Simulation summary

Within r²SCAN, the (101) face of PdSr3Li (Pnma, #62) is found to have a work function of 2.76 eV.

InBiO4 (Cmmm, #65) was studied in HSE06+D3, where its calculated band gap equals 1.10 eV.

Interstitial Cl in Ga2SiTe (I-42d) was studied in r²SCAN+rVV10, where its volume that one added Cl atom takes up equals 29.7 Å³ and its change of the cell's net moment with one Cl atom added equals 0.00 μB.

Within r²SCANh, HfSr24Ge7O40 (Imm2, #44) is found to have a volume of 14.9 Å³/atom.

The (14-50) face of Bi6SbO12 (R-3, #148) was studied in r²SCAN (remark: perhaps lowered by a distortion), where its surface energy equals 0.39 J/m2.

In on the Be site (InBe) in BeCdSe2 (Pna21, #33) was studied in the study of a defect in HSE06 (with r²SCAN's lattice and size correction), where its defect's donor level by HSE06, below the conduction-band bottom equals 0.10 eV, its defect's acceptor level by HSE06, above the valence-band top equals 2.71 eV and its defect's deepest level by HSE06, from the nearer band edge equals 0.10 eV.

Within r²SCAN, monoclinic MoY2O6 is found to have a density of 5.35 g/cm³, an energy above competing phases of -42 meV/atom and a cohesive energy of 6.64 eV/atom.

Within r²SCAN+rVV10, SnDy5Se4 (I4/m, #87) is found to have a bulk modulus of 82 GPa.

Within r²SCAN, Hf2ZrSnN (Cmcm) is found to have a volume of 17.8 Å³/atom.

Ag16LaCa7Te16 (P-3m1, #164) was studied in HSEsol, where its calculated band gap equals 0.00 eV.

Within r²SCAN+rVV10, CsCl2F (P4/mmm, #123) is found to have a formation energy of -1.62 eV/atom.

Within r²SCAN with spin-orbit coupling, Bi2Mg2Ca (P-3m1, #164) is found to have a spin splitting at the valence edge in r2SCAN of 0.000 meV, a linear coefficient of the valence edge's spin splitting in r2SCAN of 0.00 eV Å, a share of Rashba's pattern in the valence edge's spins in r2SCAN of 0.00 %, a spin splitting at the conduction edge in r2SCAN of 0.000 meV and a linear coefficient of the conduction edge's spin splitting in r2SCAN of 0.00 eV Å.

Within HSE, WLa6O12 (R-3, #148) is found to have a complexity factor of the electrons in HSE06 of 0.9, an electron mass in HSE06, in the lightest direction of 15.65 mₑ, an electron mass in HSE06, in the heaviest direction of 19.28 mₑ, a least vertical distance from the electrons' band to the next, near its edge, in HSE06 of 0.07 eV, an assured complexity factor of the electrons in HSE06 of 0.9 and an assured density-of-states mass of the electrons in HSE06 of 11.94 mₑ.

Ta as a dilute alloying solute in V6C5 (P3112, #151) was studied in r²SCAN, where its heat of solution of Ta equals -1.05 eV, its heat of solution of Ta at saturation equals 0.27 eV and its change of volume by one atom of Ta equals 4.3 Å³.

The (210) face of sigma-IrTa2 was studied in r²SCAN, where its surface energy equals 3.01 J/m2.

AgCuZnSnS4 (I-4) was studied in the study of doping limits (r²SCAN+rVV10, against HSE06's band edges), where its n-type doping limit below the conduction-band bottom equals 0.36 eV and its p-type doping limit above the valence-band top equals 0.41 eV.

The (001) face of cubic TiCaO3 (Pm-3m, #221) was studied in r²SCAN, where its surface energy equals 1.17 J/m2.

BiMg15Si8O32 (R-3m) was studied in r²SCAN0, where its formation energy equals -2.92 eV/atom.

Within r²SCAN, the (310) surface of Pr2ErSi2 (P4/mbm) is found to have a work function of 3.29 eV.

Within r²SCAN+rVV10, cadmium thiogallate (Ga2CdS4) is found to have a volume of 22.4 Å³/atom. Experimentally, it has a volume of 22.37 Å³/atom (diffraction).

The (10-1) surface of Na2Cu4In3 (C2/m) was studied in r²SCAN (remark: perhaps lowered by a distortion), where its surface energy equals 0.24 J/m2.

Within r²SCAN+rVV10, Mg4RbAs2P (P4/mmm, #123) is found to have a calculated band gap of 1.57 eV.

Within r²SCAN, RbAlSiO4 (Pna21) is found to have a formation energy of -3.02 eV/atom.

beta-NiZn (Pm-3m) was studied in r²SCAN, where its spin polarisation of the current, negative for the minority spin equals 39 %, its lowest plasma frequency of any direction equals 6.49 eV, its highest plasma frequency of any direction equals 6.49 eV, its resistivity times mean free path equals 9.0 10⁻¹⁶ Ω m², its resistivity times mean free path, along the best axis equals 9.0 10⁻¹⁶ Ω m² and its resistivity times mean free path, along the worst axis equals 9.0 10⁻¹⁶ Ω m².